When silver subfluoride (Ag<sub>2</sub>F) (+2% [1-100] uniaxial strain, lateral dimensions fixed) is calculated with PBE+D3(BJ), the DOS within ~0.2 eV of E<sub>F</sub> is 0.123 states/eV per atom.
When antifluorite magnesium stannide is calculated with PBE, the mean atomic volume is 26 Å³/atom. Measurements on it find a volume of 25.73 Å³/atom (diffraction).
We ran revPBE on zinc telluride (ZnTe) (biaxially strained by -0.8% in the (001) plane) (remark: without LO-TO splitting) and found that its highest optical phonon frequency at Γ is 163 cm⁻¹. As measured, unstrained ZnTe (F-43m) has a highest zone-centre phonon of 176.8 cm⁻¹ (inelastic neutron scattering at room temperature).
We ran GFN1-xTB (tight binding) on Ti<sub>2</sub>CN (space group #123) and found that its mean atomic volume is 10 Å³/atom.
We ran PBE on InAlN2 (space group R3m) (-1.6% biaxial strain in the (0001) plane) and found that its computed E<sub>gap</sub> is 0.8 eV. Experiment gives Al0.5In0.5N (alloy, wurtzite, P63mc) an optical gap of 2.56 eV (film, sputtered on sapphire, degenerate n-type 10^20-10^21 cm-3, Burstein-Moss shifted).
When Li<sub>2</sub>CuGe (space group #216) is calculated with PBEsol, the C<sub>44</sub> is 74.14 GPa, the Poisson's ratio (Hill) is 0.216, the v<sub>L</sub> (polycrystal) is 5.160 km/s, the speed of sound (shear waves, polycrystal) is 3.104 km/s and the Debye temperature Θ<sub>D</sub> from the average sound velocity is 437.8 K.
When L12 Pt<sub>3</sub>Sn (space group #221) is calculated with WC, the DOS within ~0.2 eV of E<sub>F</sub> is 0.308 states/eV per atom and the ⟨v<sub>F</sub>⟩ is 3.121 10⁵ m/s.
When HfZr<sub>2</sub>C<sub>2</sub>N (space group #156) is calculated with PBEsol, the C<sub>33</sub> is 478.4 GPa, the C<sub>44</sub> is 196.6 GPa, the directionally averaged bare plasma frequency is 5.215 eV, the basal-plane Drude plasma energy ħω_p is 5.648 eV, the c-axis Drude plasma frequency is 4.217 eV and the mean ρ<sub>0</sub> × λ over crystal directions is 15.58 10⁻¹⁶ Ω m².
When cubic lithium antimonide (-2.25% [111] uniaxial strain, lateral dimensions fixed) is calculated with PBEsol+D3(BJ), the strain energy is 3.214 meV/atom and the uniaxial stress (tension positive) is -2.922 GPa.
We ran PBEsol on ScGaN<sub>2</sub> (space group #166) (in the ScInN<sub>2</sub> lattice) and found that its computed E<sub>gap</sub> is 1.4 eV.
We ran PBE on HfSiC<sub>2</sub> (space group #160) (biaxially strained by +2.4% in the (0001) plane) and found that its computed E<sub>gap</sub> is 1.3 eV.
We ran MACE-MPA-0 (machine-learned potential) on AgTi (space group I41/amd) and found that its mean atomic volume is 17 Å³/atom. In the lab, AgTi (P4/mmm) shows a volume of 17.17 Å³/atom (diffraction).